{"compound": "PdHf2N", "space_group": "#63", "method": "MS1", "remark": "doubtful: it includes the strain energy of another functional's geometry", "heat of formation [eV/atom]": -1.23}
{"compound": "GeSi5", "space_group": "C222", "system": "+1.5% biaxial strain in the (001) plane", "method": "rSCAN", "V/N [A^3/atom]": 20.9}
{"compound": "Ba2CrNbO6", "space_group": "Fm-3m", "system": "+1.6% uniaxial strain along [111]", "method": "PET-OMat-S (machine-learned potential)", "remark": "not the ground state", "ΔE vs. the undeformed cell [meV atom⁻¹]": 2.575, "longitudinal stress in uniaxial tension (+) or compression (−) [GPa]": 3.754}
{"compound": "Pd3SeS3Te2", "space_group": "#156", "system": "on the lattice of Pt3SeS3Te2", "method": "vdW-DF3-opt2", "mean density of states in a window of roughly ±0.2 eV centred on EF [states/eV per atom]": 0.456}
{"compound": "Al2Fe3Ti", "space_group": "#123", "system": "-2.4% biaxial strain in the (001) plane", "method": "AM05", "mean density of states in a window of roughly ±0.2 eV centred on EF [states/eV per atom]": 0.958, "DOS spin polarization near EF [%]": -51.28, "largest atomic spin magnetic moment [μ_B]": 0.926}
{"compound": "HgHF", "space_group": "P4/nmm", "method": "PBEsol", "mean density of states in a window of roughly ±0.2 eV centred on EF [states/eV per atom]": 0.177}
{"compound": "SrCaSb", "space_group": "I4/mmm", "method": "LAK", "remark": "doubtful: it includes the strain energy of another functional's geometry", "heat of formation [eV/atom]": -0.98}
{"compound": "PdTe2 (palladium ditelluride)", "space_group": "#164", "system": "+3% biaxial strain in the (10-10) plane", "method": "PET-OMat-S (machine-learned potential)", "V/N [A^3/atom]": 26.3, "experimental value": "unstrained PdTe2 (P-3m1): volume = 23.90 Å³/atom (113 K, diffraction)"}
{"compound": "CuKH3", "space_group": "#139", "method": "r²SCAN", "incompressibility [GPa]": 22}
{"compound": "C14H12O8S4", "space_group": "#2", "system": "at 3 GPa", "method": "HSE06+D3(BJ)", "calculated lowest direct band-gap energy E_dir [eV]": 1.538}
{"compound": "RhFeBaO6", "space_group": "#149", "method": "BLYP", "remark": "doubtful", "V/N [A^3/atom]": 14.9}
{"compound": "Sc2PSb", "space_group": "#194", "method": "HSE06", "elastic stiffness constant C33 [GPa]": 153.4, "elastic stiffness constant C44 [GPa]": 74.78, "Voigt-Reuss-Hill Poisson ratio ν_VRH": 0.244, "polycrystalline longitudinal sound velocity [km/s]": 5.825, "transverse wave speed cT in a polycrystalline solid [km/s]": 3.388, "θD from elastic constants [K]": 400.2}
{"compound": "Cd6Mg2Sr", "space_group": "#71", "method": "r²SCAN", "density [g/cc]": 6.186, "nearest-neighbor distance averaged over all atoms [Å]": 2.957, "lattice constant a [Å]": 3.516, "b lattice parameter [Å]": 8.450, "c-axis lattice parameter [Å]": 14.65, "mean radius of the first coordination shell around the cadmium site [Å]": 3.036}
{"compound": "PtPd4RuSi3", "space_group": "#38", "method": "r²SCAN", "V/N [A^3/atom]": 14.2}
{"compound": "Mg4Cd2S3Se3", "space_group": "#156", "method": "PET-MAD-S 1.6+D3(BJ) (machine-learned potential)", "V/N [A^3/atom]": 24.9}
{"compound": "Cd3PbSe3Te", "space_group": "#25", "method": "r2SCANh", "calculated band gap [eV]": 2.10}
{"compound": "PbSnLi8O8", "space_group": "#38", "system": "on the lattice of Li8SnGeO8", "method": "LDA", "directionally averaged hole effective mass (harmonic mean) [mₑ]": 1.219}
{"compound": "NbSrSb2", "space_group": "#166", "method": "PBEsol", "V/N [A^3/atom]": 26.9}
{"compound": "HfNbCrN3", "space_group": "C2/c", "method": "PBEsol", "mean density of states in a window of roughly ±0.4 eV centred on EF [states/eV per atom]": 0.499, "DOS spin polarization near EF [%]": 15.58, "max. Γ phonon freq. (computed cell) [1/cm]": 667.9, "largest atomic spin magnetic moment [μ_B]": 2.081, "relative energy E_rel (reference: Imm2 ordering) [meV atom⁻¹]": -0.403}
{"compound": "Ag5LaSe4", "space_group": "#12", "method": "MACE-MPA-0 (machine-learned potential)", "V/N [A^3/atom]": 25.0}
{"compound": "Ni2La3N6", "space_group": "#139", "system": "on the lattice of La3Ni2O6", "method": "HSEsol", "mean density of states in a window of roughly ±0.4 eV centred on EF [states/eV per atom]": 0.675}
{"compound": "hexagonal barium fluoride", "system": "at 16 GPa", "method": "r²SCAN", "me* [mₑ]": 0.53}
{"compound": "NbWS4", "space_group": "P2/m", "method": "HSE06+D3(BJ)", "mean density of states in a window of roughly ±0.2 eV centred on EF [states/eV per atom]": 0.352}
{"compound": "ReU3O12", "space_group": "#229", "system": "+0.75% biaxial strain in the (110) plane", "method": "LDA+U", "remark": "doubtful", "mean density of states in a window of roughly ±0.4 eV centred on EF [states/eV per atom]": 0.179, "DOS spin polarization near EF [%]": 74.33}
{"compound": "Ga3Al2N4As", "space_group": "Cm", "method": "SevenNet-0 (machine-learned potential)", "heat of formation [eV/atom]": -0.58}
{"compound": "PtAl2Fe9", "space_group": "#164", "method": "MACE-MPA-0 (machine-learned potential)", "V/N [A^3/atom]": 12.3}
{"compound": "MnCo5Al6", "space_group": "Cmmm", "method": "PBEsol", "mean density of states in a window of roughly ±0.4 eV centred on EF [states/eV per atom]": 0.581, "DOS spin polarization near EF [%]": -39.55, "largest atomic spin magnetic moment [μ_B]": 1.362}
{"compound": "In3TeSeS2", "space_group": "P1", "method": "r²SCAN", "V/N [A^3/atom]": 25.4}
{"compound": "Co5USi3", "space_group": "#123", "method": "rev-vdW-DF2", "remark": "doubtful: it includes the strain energy of another functional's geometry", "heat of formation [eV/atom]": -0.43}
{"compound": "ZnAu2GeSe4", "space_group": "#31", "method": "PET-OMAD-S (machine-learned potential)", "Hill shear modulus [GPa]": 13.42, "Hill-averaged Young's modulus [GPa]": 35.66, "Voigt-Reuss-Hill Poisson ratio ν_VRH": 0.329, "polycrystalline longitudinal sound velocity [km/s]": 2.663, "transverse wave speed cT in a polycrystalline solid [km/s]": 1.346, "θD from elastic constants [K]": 156.3}
{"compound": "TlLiO", "space_group": "#59", "method": "HSE06+D3", "calculated band gap [eV]": 1.20}
{"compound": "Zr3Se", "space_group": "#63", "system": "+4.5% uniaxial strain along [010]", "method": "r²SCAN", "lattice constant a [Å]": 3.669, "b lattice parameter [Å]": 10.78, "c-axis lattice parameter [Å]": 8.590, "density [g/cc]": 6.894, "nearest-neighbor distance averaged over all atoms [Å]": 2.799, "smallest first-neighbour distance of selenium [Å]": 2.756}